First-principles data

formula  symmetry  case  theory  remark  result  lab value
tetragonal GdVO4 (gadolinium vanadium oxide)  P4/nbm, no. 125  uniaxial strain ε = -2% along [110]  PBEsol+U  -  largest on-site spin moment 6.848 Bohr magnetons  -
cubic Mn-Co-Al compound Mn2CoAl  F-43m, no. 216  -  HLE17  -  largest on-site spin moment 3.767 Bohr magnetons  -
NaCeSe2  R-3m  -  GGA-PBEsol  -  largest on-site spin moment 0.927 Bohr magnetons  -
monoclinic Nd2O3 (neodymium oxide)  C2/m, no. 12  -  GGA-PBEsol  -  largest on-site spin moment 2.836 Bohr magnetons  Nd2O3 (trigonal A-type, P-3m1): ordered moment = 1.87 μB (ceramic, for Nd, 0.28 K, neutron powder diffraction)
monoclinic Ba2Er2O5 (barium erbium oxide)  C2/m, no. 12  -  MVS  -  largest on-site spin moment 3.657 Bohr magnetons  -
CrSbF6  R-3  +3% shear strain between [1-100] and [0001]  GGA-PBEsol  -  largest on-site spin moment 2.507 Bohr magnetons; ΔE vs. the undeformed cell 1.480 meV atom⁻¹; shear stress σs 1.065 GPa  -
NiWO4  P2/c  -  r²SCAN  not the ground state  largest on-site spin moment 1.677 Bohr magnetons  ordered moment = 2.25 μB (single crystal, for Ni, single-crystal neutron diffraction)
monoclinic Ba4ZnCuO6 (barium zinc copper oxide)  C2/m, no. 12  -  PBEsol+SOC  -  largest on-site spin moment 0.466 Bohr magnetons; max. abs. orbital moment on a single atom 0.021 Bohr magnetons  -